First-principles data

We ran DFT-PBEsol on C40 niobium disilicide (P6_422) (-1.2% biaxial strain in the (0001) plane) and found that its V/N is 14.1 Å³/atom. As measured, unstrained NbSi2 (P6222) has a volume of 14.60 Å³/atom (diffraction). We ran SevenNet-l3i5+D3(BJ) (machine-learned potential) on TiZr2HfO8 (Pm) and found that its V/N is 20.2 Å³/atom. When ideal β-cristobalite GeO2 (Fd-3m) is calculated with DFT-PBE, the V/N is 21.2 Å³/atom. In experiments on GeO2 (P42/mnm), the volume is 9.26 Å³/atom (diffraction). We ran DFT-PBEsol on ordered W0.5Mo0.5O3 (P2_1) (+3% uniaxial strain along [010]) and found that its V/N is 14.0 Å³/atom. When alpha-magnesium sulfate (-2.25% uniaxial strain along [010]) is calculated with PET-MAD-S 1.6 (machine-learned potential), the V/N is 10.9 Å³/atom. As measured, unstrained MgSO4 (Cmcm) has a volume of 10.96 Å³/atom (4 K, diffraction). We ran DFT-PBE on BiGaCu6 (Pmm2) and found that its V/N is 14.7 Å³/atom. When CuYS2 (I-42d) is calculated with PET-MAD-S 1.6 (machine-learned potential), the V/N is 23.1 Å³/atom. When CuYS2 (Pnma) is measured, the volume is 21.06 Å³/atom (diffraction). When WVTi2Si8 (C222) (-3% biaxial strain in the (001) plane) is calculated with CHGNet 0.3.0 (machine-learned potential), the V/N is 13.3 Å³/atom.